Q: What does PET-OMat-S (machine-learned potential) give for PdNi6Cu2Sn3 (P-3m1) (remark: without LO-TO splitting)?
A: The highest zone-center phonon frequency is 238 cm⁻¹.

Q: What does DFT (LDA) give for GeC (P63/mmc) (remark: doubtful: the gap is so narrow that the bands may be inverted)?
A: The hole mass (harmonic mean over directions) is 0.397 m_e.

Task: estimate the optB88-vdW result for HfTi3AlN3 (P-6m2).
Answer: density of states within about 0.4 eV of the Fermi level 0.307 states/eV per atom

Task: estimate the PET-OMat-S (machine-learned potential) result for Cd2ZnSeTe2 (Imm2).
Answer: shear modulus (Hill average) 16.66 GPa, Young's modulus (Hill average) 43.90 GPa, Poisson's ratio (Hill average) 0.318, longitudinal speed of sound in a polycrystal 3.386 km/s, transverse speed of sound in a polycrystal 1.750 km/s and elastic Debye temperature 184.2 K

Q: What does DFT-PBEsol give for cesium silver iron chloride (Cs2AgFeCl6) (P4/mmm)?
A: The volume is 26.0 Å³ per atom.

Task: estimate the r2SCAN+rVV10 result for CuAu-I ordered InGaAs2 (P-4m2).
Answer: bulk modulus 66 GPa

Task: estimate the MACE-MPA-0 (machine-learned potential) result for NiBi2PbO6 (R3).
Answer: lowest optical phonon at the zone centre (negative if imaginary) 79.94 cm⁻¹

Task: estimate the DFT-PBE result for B1 magnesium oxide (+1.5% uniaxial strain along [110], other dimensions held).
Answer: mean distance to the nearest neighbour 2.123 Å, shortest distance from O to its first shell of neighbours 2.123 Å and longest distance from O to its first shell of neighbours 2.139 Å

Task: estimate the DFT-PBE result for cubic cesium lead bromide (Pm-3m) (remark: without LO-TO splitting).
Answer: highest zone-center phonon frequency 76 cm⁻¹

Q: What does EAM (force field) give for AgAl7 (C2/m) (at 3 GPa)?
A: The volume is 16.1 Å³ per atom.

Q: What does DFT-PBEsol give for Na3In (I4/mmm) (at 4 GPa)?
A: The lattice constant a is 4.546 Å, the lattice constant c is 9.255 Å, the density is 3.191 g/cm³, the mean distance to the nearest neighbour is 3.215 Å, the shortest distance from Na to its first shell of neighbours is 3.215 Å and the longest distance from Na to its first shell of neighbours is 3.243 Å.

Task: estimate the DFT-r2SCAN result for Ru2CoNi2Si10 (R3m) (at 12 GPa).
Answer: density of states within about 0.4 eV of the Fermi level 0.284 states/eV per atom

Task: estimate the DFT-PBE result for CoNiO2 (P2/m) (+2.4% biaxial strain in the (100) plane).
Answer: longest distance from Co to its first shell of neighbours 2.178 Å and strain normal to the (100) plane -2.346 %

Task: estimate the rev-vdW-DF2 result for W4PBr (P4mm) (on the lattice of W4PI).
Answer: mean distance to the nearest neighbour 2.699 Å and mean distance from the Br site to its 13 nearest neighbours 3.300 Å

Q: What does DFT-PBEsol give for ordered Hf0.25Zr0.25Ti0.5Si (Pm) (+1.2% biaxial strain in the (001) plane)?
A: The lattice constant a is 5.180 Å, the lattice constant b is 3.734 Å, the lattice constant c is 6.641 Å, the density is 6.178 g/cm³, the mean distance to the nearest neighbour is 2.543 Å and the shortest distance from Hf to its first shell of neighbours is 2.668 Å.

Q: What does PET-OMAD-S (machine-learned potential) give for TaNbN2 (Imm2) (-1% biaxial strain in the (100) plane)?
A: The volume is 10.5 Å³ per atom.

Task: estimate the DFT-r2SCAN result for TiSi3O8 (P-4m2).
Answer: formation energy -3.03 eV per atom

Task: estimate the DFT-PBE result for ZrOHCl (Pmm2) (+1.6% biaxial strain in the (001) plane, other dimensions held) (remark: doubtful).
Answer: shortest distance from O to its first shell of neighbours 0.989 Å and longest distance from O to its first shell of neighbours 0.989 Å

Task: estimate the DFT-PBEsol result for Au4In7Bi (Amm2) (+0.8% biaxial strain in the (100) plane).
Answer: density of states within about 0.4 eV of the Fermi level 0.356 states/eV per atom

Q: What does SevenNet-0 (machine-learned potential) give for Sr2Ca2Sb2O (Imm2) (remark: without LO-TO splitting)?
A: The highest zone-center phonon frequency is 297 cm⁻¹.

Q: What does SevenNet-l3i5 (machine-learned potential) give for CsPbIF2 (P4/mmm)?
A: The formation energy is -1.97 eV per atom.

Task: estimate the DFT-PBE result for In4SbBi3 (Pmma) (+6.75% shear strain between [100] and [001]) (remark: doubtful).
Answer: energy relative to the unstrained cell 6.942 meV/atom

Task: estimate the DFT-PBEsol result for CaAgGaSb2 (P3m1) (-1% biaxial strain in the (10-10) plane).
Answer: density of states within about 0.2 eV of the Fermi level 0.283 states/eV per atom, energy relative to the unstrained cell 0.547 meV/atom and mean in-plane stress, positive in tension -0.356 GPa

Q: What does SevenNet-l3i5 (machine-learned potential) give for Na3VO4 (I-42m) (+1.6% biaxial strain in the (001) plane)?
A: The volume is 15.7 Å³ per atom.

Task: estimate the PET-OMAD-S (machine-learned potential) result for W4AlC3 (P63/mmc).
Answer: shear modulus (Hill average) 99.64 GPa, Young's modulus (Hill average) 262.9 GPa, elastic constant C11 356.4 GPa, elastic constant C12 151.8 GPa, elastic constant C13 205.0 GPa and elastic constant C33 351.9 GPa

Q: What does DFT-PBE give for Ga5AlAs6 (R3)?
A: The calculated band gap is 0.37 eV.

Q: What does DFT-PBEsol give for TiNbSi2 (Cmmm) (-1.2% biaxial strain in the (001) plane)?
A: The density of states within about 0.2 eV of the Fermi level is 0.541 states/eV per atom, the energy relative to the unstrained cell is 2.884 meV/atom and the mean in-plane stress, positive in tension is -2.264 GPa.

Q: What does DFT-r2SCAN give for vacancy-ordered double perovskite rubidium hexachlorotitanate (Fm-3m)?
A: The volume is 27.6 Å³ per atom.
In experiments on it, the volume is 27.13 Å³/atom (diffraction).

Task: estimate the SevenNet-l3i5 (machine-learned potential) result for V2MnCo (P4/mmm).
Answer: formation energy -0.22 eV per atom

Q: What does PET-OMat-S (machine-learned potential) give for ordered Hf0.25Zr0.75O2 (P-42m) (-2% biaxial strain in the (110) plane)?
A: The volume is 11.2 Å³ per atom.

Task: estimate the SevenNet-l3i5+D3(BJ) (machine-learned potential) result for ordered Ga0.5Al0.5P (P3m1) (at 0.5 GPa).
Answer: volume 20.1 Å³ per atom

Task: estimate the DFT-PBE result for Sr3Ru2O7 (I4/mmm).
Answer: formation energy -1.96 eV per atom